According to PBEsol, PrMo2Si2C in P4/mmm has a resistivity at 300 K of 41.8 μΩ cm.

According to the bands' velocities (r²SCAN, with PBEsol's spin-orbit correction), Ti3PbN in Cmcm has a plasma energy in r2SCAN, with any correction for spin-orbit coupling of 2.85 eV.

At the Boltzmann equation in r²SCAN+rVV10 level, ScSbS3 in P21/m shows a share of the lattice thermal conductivity that is tunnelling between modes at 300 K by the Boltzmann equation in r2SCAN of 3.67 %, a ratio of the best direction's lattice thermal conductivity to the worst's at 300 K by the Boltzmann equation in r2SCAN of 6.65, a lattice thermal conductivity in r2SCAN with dispersion forces at 300 K in the worst direction of 1.31 W/(m K), a mean width of the phonons, as a share of their frequency, in r2SCAN with dispersion forces at 300 K of 1.7 % and a mean lattice thermal conductivity at 300 K by the Boltzmann equation in r2SCAN of 5.21 W/(m K).

At the HSE06 level, K3BAs2 in C2/c shows a computed band gap of 2.03 eV.

According to HSE06, Ag2MgSiTe4 in I-42m has a computed band gap of 1.43 eV.

According to r²SCAN+rVV10, from the optical spectrum, Ni3CuBe2 in P4/mmm has a plasma energy of the free electrons of 5.59 eV.

At the r2SCAN level, Zr2Co in I4/mcm shows a bulk modulus of 108 GPa. Experiment gives it a bulk modulus of 100 GPa (tetragonal CuAl2-type, 303 K, high-pressure synchrotron XRD).

According to r2SCAN, Hg4In5Te in C2/m has a volume of 27.9 Å³ per atom.

According to r2SCAN, ScHfMo4 in F-43m has a net moment of 0.00 μB per atom.

At the r²SCAN+U with the gap of HSE06, with independent particles level, CaMg3Ti4O12 in Im-3 shows a film's extinction coefficient k at 365 nm of 0.00 and a film's refractive index n at 365 nm of 2.52.

According to r2SCAN, Li2AgGa2 in R-3m has a resistivity at 300 K of 11.0 μΩ cm.

According to r²SCAN+U, Na4Cu3FeO8 in C2/m (remark: the magnetic order is undecided) has a largest atomic moment of 3.19 μB, a magnetisation of 0.33 T, a size of the spin polarisation at Fermi level of 99 % and a lead of parallel spins over the best other order of -1 meV per magnetic atom.

According to r2SCAN, ScRu4Ga3 in Im-3m (remark: the magnetic order is undecided) has a net moment of 0.11 μB per atom.

At the r²SCAN+rVV10 level, the HgGa4Sb4Te(001) surface in Cm shows a surface energy of 0.56 J/m².

According to r2SCAN, otavite (CdCO3) in R-3c (remark: without LO-TO splitting) has a top optical phonon of 1404 cm⁻¹. Measurements on it find a highest zone-centre phonon of 1393 cm⁻¹ (powder, Raman at ambient conditions).

According to HSE06, Sr2Al6O11 in Pnnm has a computed band gap of 5.99 eV.

At the r2SCAN level, Pt7CdSb2 in I4/mmm shows a product of λ and the phonons' mean square energy of 41.7 meV² and a logarithmic mean energy of the phonons that couple in r2SCAN of 9.8 meV.

According to Boltzmann equation in r²SCAN+U, with Ga's mass set to 52, CoGa2O4 in Fd-3m (temperature: 300, mass of: Ga, mass: 52.0) (remark: without scattering by spins) has a mean lattice thermal conductivity at 300 K by the Boltzmann equation in r2SCAN+U, with one element's mass changed of 24.74 W/(m K), a lattice thermal conductivity in its best direction at 300 K by the Boltzmann equation in r2SCAN+U, with one element's mass changed of 24.74 W/(m K), a lattice thermal conductivity in its worst direction at 300 K by the Boltzmann equation in r2SCAN+U, with one element's mass changed of 24.74 W/(m K), a ratio of the best direction's lattice thermal conductivity to the worst's at 300 K by the Boltzmann equation in r2SCAN+U, with one element's mass changed of 1.00, a mean lattice thermal conductivity with one isotope of each element at 300 K by the Boltzmann equation in r2SCAN+U, with one element's mass changed of 24.85 W/(m K) and a lattice thermal conductivity along a at 300 K by the Boltzmann equation in r2SCAN+U, with one element's mass changed of 24.74 W/(m K).

At the r²SCAN+rVV10 level, Tl4SnSe4 in P21/c shows a volume of 30.6 Å³ per atom.

At the r2SCAN level, Ca4Al6O12Te in I-43m shows a highest vibration at Γ, without the longitudinal shift of 914 cm⁻¹, a strongest Raman line between 120 and 400 cm⁻¹ of 144 cm⁻¹, a scattering efficiency of the strongest Raman line between 120 and 400 cm⁻¹ of 61.4 10⁻⁹ per cm and steradian, a share of the strongest Raman line between 120 and 400 cm⁻¹ in the spectrum's area of 37 % and a scattering efficiency of all the Raman lines between 120 and 400 cm⁻¹, longitudinal ones aside of 114.0 10⁻⁹ per cm and steradian.

At the r²SCAN+U level, K2Cu3Ge5O14 in P-1 shows a computed Kane energy of the transition across the least direct gap of 0.05 eV, a computed height of the onset of absorption above the band gap of 0.09 eV, a birefringence at 589 nm of 0.193 and a refractive index at 589 nm of 1.93.

At the r2SCAN level, NbSbO5 in C2/c shows an energy of formation of -2.16 eV per atom.

At the r2SCAN level, the La3Mg4Si4(001) surface in Immm shows a work function of 1.91 eV.

According to r2SCAN, NaRuO2 in C2/m (remark: the magnetic order is undecided) has a largest atomic moment of 0.65 μB, a magnetisation of 0.27 T and a size of the spin polarisation at Fermi level of 100 %.